Within r²SCAN, magnesium pyroarsenate (space group C2/c) is found to have an E_form of -2.05 eV atom⁻¹.

Within r²SCAN, HfGa₅ZnN₇ (space group Cm) is found to have an E_form of -0.73 eV atom⁻¹.

Co₄Hf₃Si₄ (space group Immm) was studied in r²SCAN, where its E_form equals -0.74 eV atom⁻¹.

Be2GaGe2N5 (space group P21) was studied in r²SCAN, where its E_form equals -0.73 eV atom⁻¹.

Within r²SCAN, BeCo₂Si (space group Fm-3m) is found to have an E_form of -0.49 eV atom⁻¹.

As measured, PbTiO3 (P4mm) has a formation enthalpy of -286.5 kcal/mol (distorted CaTiO3 type, 298 K). Within r2SCAN+rVV10, tetragonal PbTiO3 (space group P4mm) is found to have an E_form of -2.60 eV atom⁻¹.

Co8Ir15Zn9 (space group P-6m2) was studied in r²SCAN, where its E_form equals -0.08 eV atom⁻¹.

Within r²SCAN, AlPd₂Sc (space group I4/mmm) is found to have an E_form of -0.94 eV atom⁻¹.

V3Tc2 (space group I4/mmm) was studied in r²SCAN, where its E_form equals -0.42 eV atom⁻¹.

HfSc₂N (space group R-3m) was studied in r²SCAN, where its E_form equals -1.02 eV atom⁻¹.

Within r2SCAN+rVV10, Th2CAs (space group Fd-3m) is found to have an E_form of -1.02 eV atom⁻¹.

Within r²SCAN, Au₂Zr (space group I4/mmm) is found to have an E_form of -0.64 eV atom⁻¹.

Ba₂TeSe₅ (space group Pmmn) was studied in r²SCAN, where its E_form equals -1.23 eV atom⁻¹.

Within r2SCANh, RaSiP₂ (space group C2/c) is found to have an E_form of -0.80 eV atom⁻¹.

Within r2SCAN+rVV10, Zn₂Mg₄As₂Te₃ (space group I-4m2) is found to have an E_form of -0.69 eV atom⁻¹.

Within HSEsol, NH₄Cu₂Mg₂Br₇ (space group Pc) is found to have an E_form of -0.95 eV atom⁻¹.

Bi₂LiNaO₆ (space group P-1) was studied in r2SCAN+rVV10, where its E_form equals -1.32 eV atom⁻¹.

Ti₁₃S₂₄ (space group P-1) was studied in r²SCAN, where its E_form equals -1.54 eV atom⁻¹.

In the lab, GaAs (F-43m) shows a formation enthalpy of -71 kJ/mol (298 K, thermochemical tables). Within r²SCAN, 6H-GaAs (space group P63mc) is found to have an E_form of -0.45 eV atom⁻¹.

Experimentally, GeSe2 (phase not stated) has a formation enthalpy of -90 kJ/mol (298 K). Within r2SCAN+rVV10, germanium diselenide (space group P2₁/c) is found to have an E_form of -0.29 eV atom⁻¹.

Y₂SeS₂ (space group Immm) was studied in r2SCAN+rVV10, where its E_form equals -2.34 eV atom⁻¹.

Within r²SCAN, Cd₂Pd₅Th (space group I4/mmm) is found to have an E_form of -0.69 eV atom⁻¹.

Within r2SCAN+rVV10, Y₂LiKGe₂S₆ (space group P2₁/m) is found to have an E_form of -1.49 eV atom⁻¹.

Experimentally, WSc6O12 (R-3) has a formation enthalpy of -6577.2 kJ/mol. WSc₆O₁₂ (space group R-3) was studied in r²SCAN, where its E_form equals -3.57 eV atom⁻¹.

WB₂O₆ (space group Pmn2₁) was studied in r²SCAN, where its E_form equals -2.39 eV atom⁻¹.

Hf4PbC3Bi (space group P2/m) was studied in r²SCAN, where its E_form equals -0.83 eV atom⁻¹.

CuPb₄Cs₃F₁₂ (space group P2/m) was studied in PBE0, where its E_form equals -2.40 eV atom⁻¹.

Within r²SCAN, Ta₂ScC₃ (space group P-3m1) is found to have an E_form of -0.81 eV atom⁻¹.

Within r²SCAN, Pt₃Ni₅O₁₂ (space group P1) is found to have an E_form of -0.87 eV atom⁻¹.

Within r2SCAN+rVV10, Hg11TcTe4S8 (space group P1) is found to have an E_form of -0.11 eV atom⁻¹.

Re₂Mo₃W₃Zr₄ (space group R-3m) was studied in r²SCAN, where its E_form equals -0.23 eV atom⁻¹.

Hf7Ta2N9 (space group Fm-3m) was studied in r²SCAN, where its E_form equals -1.71 eV atom⁻¹.